Calculations on YThB5 in C2/c with r2SCAN meta-GGA yield a magnetic moment per atom of 0.00 μ_B/atom.

Calculations on ZrW2N4 in Cc with r2SCAN meta-GGA yield a V/N of 11.5 Å³/atom.

With r2SCAN+U, we obtain for V2Si2O7 in P-1 a magnetic moment per atom of 0.00 μ_B/atom.

Calculations on Ba2LaAg5Se6 in No. 12 with r2SCAN+rVV10 yield an aa component of the lattice thermal conductivity tensor at 300 K (BTE with r2SCAN force constants) of 0.53 W/(m·K), a lattice thermal cond. κ_latt ∥ b (T = 300 K, r2SCAN, Boltzmann eq.) of 0.62 W/(m·K), a c-axis lattice thermal conductivity at 300 K from the Boltzmann transport equation with r2SCAN of 0.54 W/(m·K), a thermal-conductivity-weighted median phonon mean free path at 300 K from r2SCAN BTE calculations of 10.1 nm, an average lattice thermal conductivity κ_L at 300 K without isotope scattering (Boltzmann transport equation, r2SCAN) of 0.57 W/(m·K) and a r2SCAN BTE 4ph share of heat-carrying phonon scattering at T = 300 K of 23.2 %.

Calculations on the PtAu4 (01-18) surface in No. 166 with r2SCAN meta-GGA yield a surface energy σ of 1.02 J m-2.

With phonons alone in r2SCAN, at 300 K, we obtain for YScZr2N4 in No. 123 (spin-orbit: if heavy) a phonon-limited electrical resistivity at 300 K (r2SCAN, including any spin-orbit correction) of 15.97 micro-ohm cm and a r2SCAN electron mean free path at 300 K, including any spin-orbit correction of 8.4 nm.

With HSE06 hybrid DFT, we obtain for KZnAlAs2 in No. 156 a calculated VBM–CBM gap of 1.33 eV.

With HSE06 hybrid DFT, we obtain for TiTaRu4GaGe in P4/mmm a V/N of 14.0 Å³/atom.

With r2SCAN+rVV10, we obtain for Li17Mg5Pd7Ge7Te4 in No. 160 a minimum plasma energy over polarizations of 0.00 eV, an ω_p,mid/ω_p,max (principal values) of 1, a flat-surface solar absorptance of 43 %, a visible light transmission (VLT) at 10 nm film thickness of 87 %, a plasmonic FOM (−Re ε/Im ε) at 633 nm of 0.77 and a reflectivity R(λ = 633 nm) of 41 %.

With r2SCAN meta-GGA, we obtain for baddeleyite-type tantalum oxynitride an E_form of -2.18 eV per atom.

With r2SCAN meta-GGA, we obtain for Zr3Ta2Si3O in No. 193 a mass density of 8.68 g/cm³, an energy relative to the most stable decomposition products of -4 meV/atom and a DOS at E_F of 0.35 per eV per atom.

Calculations on the (001) surface of Ta9Ir8AuGa2Ge7 in I-4m2 with r2SCAN meta-GGA (remark: may be polar) yield a surface energy σ of 2.25 J m-2.

With r2SCAN+rVV10, we obtain for ordered ScTe0.8Se0.2 in No. 139 a bulk modulus of 63 GPa.

With r2SCAN meta-GGA, we obtain for half-Heusler TiNiPb (temperature: 300) a r2SCAN Boltzmann-transport lattice thermal conductivity κ_l along the best-conducting direction at 300 K of 18.76 W/(m·K), an average lattice thermal conductivity κ_L at 300 K without isotope scattering (Boltzmann transport equation, r2SCAN) of 19.76 W/(m·K), a r2SCAN BTE 4ph share of heat-carrying phonon scattering at T = 300 K of 17.0 %, a thermal-conductivity-weighted median phonon mean free path at 300 K from r2SCAN BTE calculations of 99.0 nm, an aa component of the lattice thermal conductivity tensor at 300 K (BTE with r2SCAN force constants) of 18.76 W/(m·K) and a lattice thermal cond. κ_latt ∥ b (T = 300 K, r2SCAN, Boltzmann eq.) of 18.76 W/(m·K).

Calculations on Li2Al2Ta2O9 in P-3c1 with HSE06 hybrid DFT yield a calculated smallest valence-to-conduction band separation at the same k-point of 5.44 eV and a calculated electronic band gap E_g with SOC included of 5.22 eV.

With r2SCAN meta-GGA, we obtain for Ge9O3N10 in No. 11 (temperature: 300) a r2SCAN Boltzmann-transport lattice thermal conductivity κ_l along the best-conducting direction at 300 K of 47.68 W/(m·K), an average lattice thermal conductivity κ_L at 300 K without isotope scattering (Boltzmann transport equation, r2SCAN) of 23.55 W/(m·K), a r2SCAN BTE 4ph share of heat-carrying phonon scattering at T = 300 K of 7.3 %, a thermal-conductivity-weighted median phonon mean free path at 300 K from r2SCAN BTE calculations of 63.5 nm, an aa component of the lattice thermal conductivity tensor at 300 K (BTE with r2SCAN force constants) of 9.65 W/(m·K) and a lattice thermal cond. κ_latt ∥ b (T = 300 K, r2SCAN, Boltzmann eq.) of 47.68 W/(m·K).

With r2SCAN+U, we obtain for the Y4Ni3ZrO14 (100) surface in No. 53 (no spin) a surface energy σ of 1.86 J m-2.

With r2SCAN+U, we obtain for KTlTi2V2O10 in No. 33 an elastic shear modulus of 34 GPa and a Young modulus of 84 GPa.

Calculations on ZnMn2WN4 in No. 111 with HSE06 hybrid DFT yield an E_form of -0.45 eV per atom.

Calculations on B2CO2F6 in P-1 with a learned potential, on a structure that the potential relaxed and DFT didn't yield a MLIP-relaxed volume (no DFT relaxation) of 14.13 Å³/atom, a MLFF formation energy E_form of the MLFF-optimised structure without DFT re-optimisation of -2.597 eV per atom and a ΔE_MLIP vs. competing phases (MLIP-relaxed, not DFT-relaxed) of 9 meV/atom.

Calculations on Na2PdC2 in P-3m1 with vdW-DF-cx yield a calculated VBM–CBM gap of 0.82 eV. When it is measured, the smallest direct gap is 2.09 eV (powder, diffuse reflectance).

With isotropic Eliashberg theory in r2SCAN, we obtain for Sc4Tc3Ni in Im-3m (spin-orbit: if heavy) a T_c (isotropic Migdal–Eliashberg) of 12.9 K.

Calculations on TmRhTe in F-43m with r2SCAN+rVV10 yield a mass density of 10.12 g/cm³ and an energy relative to the most stable decomposition products of -79 meV/atom.

Calculations on the BeTa2SiO8 (100) surface in No. 119 with r2SCAN meta-GGA yield a surface energy σ of 1.15 J m-2.

Calculations on Zn3V2O8 in I-4 (temperature: 300) with Boltzmann equation in PET-MAD, on a structure that the potential relaxed and DFT didn't yield a mean relative phonon linewidth at 300 K (BTE, machine-learning potential) of 9.26 %.

With r2SCAN meta-GGA, we obtain for the Nb3Mo4 (10-11) surface in No. 166 a work function of 3.72 eV.

Calculations on MgCd4Se5 in I-4 with AMSET without the carriers' screening of phonons (r2SCAN's bands fitted to HSE06's, with spin-orbit coupling) yield a hole mobility at 600 K (AMSET) of 9 cm²/(V s), a maximum p-type power factor at 600 K from AMSET of 8.1 μW/(cm K²), an AMSET thermopower at 600 K for 10¹⁹ cm⁻³ hole doping of 426 μV/K, a peak p-type ZT at 600 K with an assumed lattice thermal conductivity of 0.37, a hole mobility μ_h at 600 K along the second-highest-mobility axis (AMSET) of 9 cm²/(V s) and an intrinsic hole–polar-phonon scattering rate at 600 K of 200.9 per ps.

Calculations on apatite calcium fluoride phosphate with r2SCAN meta-GGA yield a V/N of 12.4 Å³/atom. In experiments on it, the volume is 12.47 Å³/atom (diffraction).

With r2SCAN meta-GGA, we obtain for the Zr6RuSi2 (21-31) surface in No. 189 a surface energy σ of 1.86 J m-2.

Calculations on Ba12Hf6Zr5TiO36 in Pmmm with DFT (PBEsol) yield a magnetic moment per atom of 0.00 μ_B/atom.

Calculations on the (10-11) surface of Ca2Pd3Zn in R-3m with r2SCAN meta-GGA yield a work function of 2.90 eV.

With r2SCAN+rVV10, from the Fermi surface, we obtain for InTe3 in Im-3m an average plasma frequency ω_p of 7.65 eV.